Simulation summary

With N12, we obtain for rhombohedral Zr2Sc3N4 (R-3m) an atomic volume of 12.8 Å3/atom.
With CHGNet 0.3.0 (machine-learned potential), we obtain for triple perovskite barium nickel niobate an atomic volume of 14.1 Å3/atom.
With PBEsol+SOC, we obtain for L10 PtCo (P4/mmm) (parallel spin configuration) a total magnetic moment per atom of 1.07 Bohr magnetons per atom. As measured, PtCo (P4/mmm) has a net moment of 1.2 μB/atom.
Calculations on rhombohedral VBaF6 (R-3m) with GAM yield a maximum spin magnetic moment on a single atom of 1.049 μB.
Calculations on hexagonal Sn2InFe3 (P6/mmm) with GGA-PBEsol (remark: not the ground state; doubtful) yield a MAE per atom (> 0 for easy axis) of 0.082 meV/atom and a magnetocrystalline anisotropy energy per unit volume (positive values favor an easy axis) of 0.764 MJ/m³.
With GGA-PBEsol, we obtain for orthorhombic Sn2La2Ge (Cmcm) an atomic volume of 28.2 Å3/atom.
With PET-OMAD-S (machine-learned potential), we obtain for tetragonal In5SiS4 (I4/m) an incompressibility of 61 GPa.
With SG4, we obtain for cubic CuAu (Pm-3m) (-2.4% (001) biaxial strain) a DOS within ~0.2 eV of E_F of 0.305 states/eV per atom, an average v_F of 10.54 10⁵ m/s and a ⟨σ_∥⟩ (tension positive) of 0.822 GPa.